{"formula": "Ga5N2P2As", "sg": "Cm", "xc": "DFT (PBE)", "volumetric mass density [g/cc]": 4.951, "mean nearest-neighbour distance [Å]": 2.124, "lattice constant a [Å]": 19.02, "b-axis length [Å]": 3.659, "c [Å]": 5.141, "β (conventional cell) [degrees]": 105.6}
{"formula": "DyTiSi", "sg": "P4/nmm", "xc": "DFT (PBE)", "volumetric mass density [g/cc]": 6.338, "mean nearest-neighbour distance [Å]": 2.789, "lattice constant a [Å]": 4.059, "c [Å]": 7.584, "average distance from the Dy site to its 9 nearest neighbors [Å]": 3.162, "experiment": "a = 4.025 Å (powder X-ray diffraction)"}
{"formula": "TiSi3O8", "sg": "P-6m2", "case": "P-6m2 configuration, 30% heteroatomic pairs", "xc": "DFT (PBEsol)", "volumetric mass density [g/cc]": 1.926, "mean nearest-neighbour distance [Å]": 1.635, "lattice constant a [Å]": 5.379, "c [Å]": 17.91}
{"formula": "Ba2CuSe3", "sg": "P-6", "xc": "DFT (r2SCAN)", "volumetric mass density [g/cc]": 4.036, "mean nearest-neighbour distance [Å]": 2.606, "lattice constant a [Å]": 7.510, "c [Å]": 4.845, "mean first-shell distance at the Se site [Å]": 2.312}
{"formula": "PbTiO2Se", "sg": "P4mm", "xc": "DFT (PBEsol)", "volumetric mass density [g/cc]": 6.979, "mean nearest-neighbour distance [Å]": 2.165, "lattice constant a [Å]": 3.817, "c [Å]": 5.977, "mean first-shell distance at the Se site [Å]": 2.385}
{"formula": "WSi2", "sg": "Fm-3m", "xc": "DFT (r2SCAN)", "volumetric mass density [g/cc]": 7.939, "mean nearest-neighbour distance [Å]": 2.536, "lattice constant a [Å]": 5.856, "shortest W nearest-neighbor distance [Å]": 2.536, "experiment": "WSi2 (C11b, I4/mmm): density 9.9 g/cm³"}
{"formula": "AuScTe2", "sg": "R3m", "xc": "DFT (PBE)", "volumetric mass density [g/cc]": 6.020, "mean nearest-neighbour distance [Å]": 2.772, "lattice constant a [Å]": 4.497, "c [Å]": 23.49, "average distance from the Sc site to its 4 nearest neighbors [Å]": 2.845}
{"formula": "Fe2CoPd", "sg": "Cmmm", "xc": "DFT (PBEsol)", "volumetric mass density [g/cc]": 9.492, "mean nearest-neighbour distance [Å]": 2.569, "lattice constant a [Å]": 5.189, "c [Å]": 2.599, "average distance from the Pd site to its 12 nearest neighbors [Å]": 2.578}
{"formula": "NaAuCl2", "sg": "P4/mmm", "xc": "DFT (PBE)", "volumetric mass density [g/cc]": 5.398, "mean nearest-neighbour distance [Å]": 2.772, "lattice constant a [Å]": 4.017, "c [Å]": 5.545, "average distance from the Au site to its 6 nearest neighbors [Å]": 2.818}
{"formula": "HfSnSe4", "sg": "P-3m1", "xc": "PBE+D3(BJ)", "volumetric mass density [g/cc]": 6.772, "mean nearest-neighbour distance [Å]": 2.696, "lattice constant a [Å]": 3.774, "c [Å]": 12.19, "average distance from the Hf site to its 6 nearest neighbors [Å]": 2.682}
{"formula": "Ti4C3", "sg": "R-3m", "xc": "DFT (PBE)", "volumetric mass density [g/cc]": 4.249, "mean nearest-neighbour distance [Å]": 2.081, "lattice constant a [Å]": 3.544, "c [Å]": 24.53, "mean first-shell distance at the Ti site [Å]": 2.068}
{"formula": "SnS2O6", "sg": "Pa-3", "xc": "DFT (r2SCAN)", "volumetric mass density [g/cc]": 3.653, "mean nearest-neighbour distance [Å]": 1.598, "lattice constant a [Å]": 7.973, "average distance from the S site to its 3 nearest neighbors [Å]": 1.542}
{"formula": "Sc2Ge2Te5", "sg": "P3m1", "case": "P3m1 configuration, 36% heteroatomic pairs", "xc": "rev-vdW-DF2", "volumetric mass density [g/cc]": 5.621, "mean nearest-neighbour distance [Å]": 2.858, "lattice constant a [Å]": 4.094, "c [Å]": 35.54}
{"formula": "Mn2PBr", "sg": "R-3m", "xc": "DFT (PBE)", "volumetric mass density [g/cc]": 4.867, "mean nearest-neighbour distance [Å]": 2.547, "lattice constant a [Å]": 3.749, "c [Å]": 18.56, "average distance from the Br site to its 6 nearest neighbors [Å]": 2.984}
{"formula": "bcc Mo", "xc": "DFT (PBEsol)", "volumetric mass density [g/cc]": 10.38, "mean nearest-neighbour distance [Å]": 2.712, "lattice constant a [Å]": 3.131, "average distance from the Mo site to its 8 nearest neighbors [Å]": 2.712, "experiment": "density 10.22 g/cm³ (at STP), a = 3.147 Å (bcc, standard value)"}
{"formula": "Al2SnO5", "sg": "Pnma", "xc": "DFT (PBEsol)", "volumetric mass density [g/cc]": 4.461, "mean nearest-neighbour distance [Å]": 1.811, "lattice constant a [Å]": 7.884, "b-axis length [Å]": 6.211, "c [Å]": 7.683, "mean first-shell distance at the Al site [Å]": 1.867}
{"formula": "Ta2NbCN2", "sg": "Ima2", "xc": "DFT (PBE)", "volumetric mass density [g/cc]": 11.63, "mean nearest-neighbour distance [Å]": 2.102, "lattice constant a [Å]": 5.863, "b-axis length [Å]": 9.093, "c [Å]": 5.298}
{"formula": "KFe2Se3", "sg": "Cmcm", "xc": "DFT (PBE)", "volumetric mass density [g/cc]": 4.248, "lattice constant a [Å]": 9.458, "c [Å]": 5.422, "average distance from the K site to its 10 nearest neighbors [Å]": 3.643, "experiment": "a = 9.357, b = 11.551, c = 5.627 Å (powder, on the paper's own axes)"}
{"formula": "Bi2ScAlO6", "sg": "P4/mmm", "xc": "DFT (PBE)", "volumetric mass density [g/cc]": 7.941, "mean nearest-neighbour distance [Å]": 2.082, "lattice constant a [Å]": 3.968, "c [Å]": 7.783, "average distance from the Sc site to its 6 nearest neighbors [Å]": 2.015}
{"formula": "Sc2GaAl2Sb5", "sg": "Cc", "xc": "DFT (PBEsol)", "volumetric mass density [g/cc]": 4.382, "mean nearest-neighbour distance [Å]": 2.692, "lattice constant a [Å]": 7.580, "b-axis length [Å]": 23.00, "c [Å]": 7.580, "β (conventional cell) [degrees]": 109.4}
{"formula": "Sc2O3", "sg": "R-3", "xc": "DFT (PBEsol)", "volumetric mass density [g/cc]": 3.753, "mean nearest-neighbour distance [Å]": 2.055, "lattice constant a [Å]": 5.371, "c [Å]": 14.65, "shortest Sc nearest-neighbor distance [Å]": 2.040, "experiment": "Sc2O3 (cubic, Ia-3): density 3.86 g/cm³ (293 K)"}
{"formula": "NiW3", "sg": "Fm-3m", "xc": "DFT-LDA", "volumetric mass density [g/cc]": 17.85, "mean nearest-neighbour distance [Å]": 2.642, "lattice constant a [Å]": 6.101, "average distance from the Ni site to its 8 nearest neighbors [Å]": 2.642}
{"formula": "Ba2HgAl2O6", "sg": "R-3m", "xc": "DFT (PBEsol)", "volumetric mass density [g/cc]": 5.709, "mean nearest-neighbour distance [Å]": 1.947, "lattice constant a [Å]": 5.894, "c [Å]": 18.13, "average distance from the Al site to its 3 nearest neighbors [Å]": 1.704}
{"formula": "RhCoAl2", "sg": "C2/m", "xc": "DFT (PBEsol)", "remark": "not the ground state", "volumetric mass density [g/cc]": 6.948, "mean nearest-neighbour distance [Å]": 2.493, "lattice constant a [Å]": 7.984, "b-axis length [Å]": 2.791, "c [Å]": 4.738, "β (conventional cell) [degrees]": 102.3}
{"formula": "ordered In0.2Ga0.8N", "sg": "I-4m2", "xc": "DFT (PBEsol)", "volumetric mass density [g/cc]": 6.345, "mean nearest-neighbour distance [Å]": 1.974, "lattice constant a [Å]": 3.242, "c [Å]": 23.09, "average distance from the N site to its 4 nearest neighbors [Å]": 1.992}
{"formula": "TmCuAs2", "sg": "P4/nmm", "xc": "DFT (PBE)", "remark": "not the ground state", "volumetric mass density [g/cc]": 8.431, "mean nearest-neighbour distance [Å]": 2.685, "lattice constant a [Å]": 3.943, "c [Å]": 9.688, "average distance from the Tm site to its 12 nearest neighbors [Å]": 3.070, "experiment": "a = 3.854, c = 9.778 Å (295 K, diffraction)"}
{"formula": "ε-InSe", "xc": "PBE+D3(BJ)", "volumetric mass density [g/cc]": 5.545, "mean nearest-neighbour distance [Å]": 2.655, "lattice constant a [Å]": 4.023, "c [Å]": 16.56, "shortest In nearest-neighbor distance [Å]": 2.655, "experiment": "a = 4.005, c = 16.64 Å (X-ray diffraction); InSe (rhombohedral, R3m): density 5.53 g/cm³"}
{"formula": "perovskite RbMnF3", "case": "biaxially strained by -3% in the (001) plane", "xc": "DFT (PBEsol)", "volumetric mass density [g/cc]": 4.508, "mean nearest-neighbour distance [Å]": 2.242, "shortest Mn–neighbor distance in the first coordination shell [Å]": 2.049, "largest Mn–ligand distance in the first coordination shell [Å]": 2.166, "lattice strain perpendicular to the (001) planes [%]": 2.528, "experiment": "unstrained RbMnF3 (Pm-3m): density 4.3 g/cm³ (298 K, X-ray density)"}
{"formula": "CsInP2S6", "sg": "Imm2", "xc": "DFT (PBEsol)", "volumetric mass density [g/cc]": 3.157, "mean nearest-neighbour distance [Å]": 2.287, "lattice constant a [Å]": 7.130, "b-axis length [Å]": 8.966, "c [Å]": 8.262, "average distance from the In site to its 4 nearest neighbors [Å]": 3.079}
{"formula": "WTa2", "sg": "Fmmm", "xc": "DFT (PBEsol)", "volumetric mass density [g/cc]": 17.86, "mean nearest-neighbour distance [Å]": 2.753, "lattice constant a [Å]": 3.220, "b-axis length [Å]": 4.619, "c [Å]": 13.65, "average distance from the Ta site to its 8 nearest neighbors [Å]": 2.810}
{"formula": "CaLa2SnO6", "sg": "P21/c", "xc": "DFT (PBEsol)", "volumetric mass density [g/cc]": 6.247, "mean nearest-neighbour distance [Å]": 2.156, "lattice constant a [Å]": 5.730, "b-axis length [Å]": 5.968, "c [Å]": 10.06, "β (conventional cell) [degrees]": 124.6}
{"formula": "Cu3SbTe4", "sg": "Pm-3m", "xc": "DFT (PBEsol)", "volumetric mass density [g/cc]": 7.447, "mean nearest-neighbour distance [Å]": 2.841, "lattice constant a [Å]": 5.682, "average distance from the Cu site to its 6 nearest neighbors [Å]": 2.841}